compound  space group  theory  remark  V/N [Å³ per atom]  expt.
Cr<sub>2</sub>Co<sub>5</sub>NiS<sub>8</sub>  #119  PBEsol  -  16.1  -
Cd2SSe  P3m1  PET-OMAD-S (machine-learned potential)  -  26.4  -
CsRbLiCdF6  F-43m  PBEsol  -  15.5  -
W<sub>6</sub>PdIr  #200  PET-OMat-S (machine-learned potential)  -  15.9  -
Ca3IrO6  R-3  r2SCAN  -  13.9  -
WIr<sub>3</sub>  #59  r2SCAN  -  14.5  WIr3 (P63/mmc): volume = 14.35 Å³/atom (diffraction)
TiNb2Ge  Cmcm  PBEsol  -  16.3  -
TaNb<sub>8</sub>  #71  PBEsol  -  17.5  -
NbMoSe4  C2/m  rev-vdW-DF2  -  21.1  -
ScCr<sub>5</sub>  #12  PBEsol  -  12.4  -
Sr<sub>6</sub>Ca<sub>6</sub>SnSi<sub>5</sub>  #174  GAM  -  31.7  -
BaCuSeF  #129  HSE06  -  20.7  -
BaCaZn2Ge2  P-3m1  PBEsol  -  23.6  -
rock-salt PbSe  Fm-3m  r2SCAN  -  29.5  volume = 28.45 Å³/atom (120 K, diffraction)
LaYMo<sub>2</sub>N<sub>6</sub>  #6  PBEsol  -  15.8  -
LaH<sub>2</sub>I  #164  PET-OMAD-S+D3(BJ) (machine-learned potential)  -  18.9  -
PtNiGa  #2  PBEsol  -  13.1  -
PtSCl<sub>2</sub>  #2  rev-vdW-DF2  doubtful: two programs disagree under rev-vdW-DF2  22.5  -
Nb<sub>2</sub>CrFe<sub>2</sub>Ru  #12  PBEsol  -  13.3  -
Co<sub>2</sub>ZrGe<sub>2</sub>  #69  r2SCAN  -  14.4  -
Ta5Nb3N8  Amm2  r2SCAN  -  10.6  -
Pb8Bi4IBr3  R-3m  PET-MAD-S 1.6 (machine-learned potential)  -  36.4  -
InMnF<sub>3</sub>  #40  r2SCAN  not the ground state  18.4  -
Rb2TeBr4I2  I4/m  PET-MAD-S 1.6+D3(BJ) (machine-learned potential)  -  37.1  -